Calculated properties

Compound & Symmetry & System & Theory & Remark & Computed E$_{gap}$ [eV] & observed \\
\hline
Li$_{2}$ClI & I$\bar{4}$2d, #122 & ε$_{biax}$ = +1.5% in the (001) plane & DFT-PBEsol & - & 4.35 & - \\
Sc2InN & P63/mmc & on the lattice of Y2InN & DFT-HSE06 & - & 0.00 & - \\
In2BiSb3Te2 & P1 & - & DFT-HSE06 & - & 0.00 & - \\
Tl$_{3}$Pd$_{2}$ & P$\bar{3}$m1, #164 & ε$_{biax}$ = -1.6% in the (10$\bar{1}$0) plane & TM & - & 0.00 & - \\
Ba$_{2}$Te$_{3}$S & P1, #1 & - & DFT-HSE06 & doubtful: the gap is so narrow that the bands may be crossed or inverted & 0.11 & - \\
CdS & P42/mnm & -2.4% uniaxial strain along [110] & evGW@r²SCAN & - & 2.57 & unstrained CdS (phase not stated): band gap 2.4 eV (direct, bulk) \\
NiCuLaP$_{2}$ & I$\bar{4}$m2, #119 & - & r²SCAN-L & - & 0.00 & - \\
AlIn$_{3}$N$_{4}$ & R3m, #160 & - & HISS & - & 1.93 & - \\
SnGe$_{2}$SiSe$_{8}$ & P$\bar{4}$, #81 & - & LAK & - & 2.06 & - \\
NbTe$_{2}$Br$_{2}$ & P$\bar{1}$, #2 & ε$_{biax}$ = +3% in the (001) plane & HSE06+D3(BJ) & - & 1.12 & - \\
chalcopyrite copper aluminum selenide & - & under uniaxial strain of +0.75% in the [110] direction & DFT-HSE06 & - & 2.26 & unstrained CuAlSe2 (I-42d): band gap 2.7 eV \\
6H-carborundum & P6$_{3}$mc, #186 & - & DFT-HSE06 & - & 2.94 & band gap 3.02 eV (6-layer polytype, an indirect gap, less the exciton's binding energy, at 4.2 K, by photoluminescence) \\
NbAgCs$_{2}$Se$_{4}$ & Fddd, #70 & - & N12 & - & 1.88 & - \\
InZrSc$_{2}$O & P4/mmm, #123 & - & DFT-HSE06 & - & 0.00 & - \\
Ga$_{2}$In$_{2}$TeS$_{5}$ & Cm, #8 & - & rVV10 & - & 0.64 & - \\
Ca$_{4}$SeS$_{5}$ & Cm, #8 & lattice fixed to that of Ba$_{4}$SeS$_{5}$ & DFT-HSE06 & doubtful: a control may not isolate what it is meant to, or may not be quite as described & 2.74 & - \\
Cd$_{3}$CoFe$_{2}$Rh$_{3}$Sc$_{3}$ & Imm2, #44 & - & DFT-HSE06 & doubtful: it relaxed to a cell whose proportions differ from the given one's by over 8% & 0.00 & - \\
AlPt$_{3}$ & P$\bar{6}$m2, #187 & - & HISS & - & 0.00 & - \\
BiCu$_{2}$In & Pm, #6 & under 8 GPa pressure & DFT-PBEsol & - & 0.00 & - \\
BaLi$_{4}$Sb$_{2}$ & R$\bar{3}$m, #166 & - & GW (G0W0@PBEsol) & - & 1.11 & - \\
α-caesium lead chloride & - & - & PBEsol+SOC & - & 0.59 & - \\
Bi$_{2}$Sr$_{2}$O$_{2}$Se$_{3}$ & C2/m, #12 & - & DFT (LDA) & - & 1.09 & - \\
Sr2AsI & R-3m & -1.5% uniaxial strain along [1-100] & evGW0@r²SCAN & - & 2.58 & - \\
AlIn$_{3}$P$_{2}$As$_{2}$ & Amm2, #38 & under uniaxial strain of +1.5% in the [001] direction & DFT-PBEsol & - & 0.44 & - \\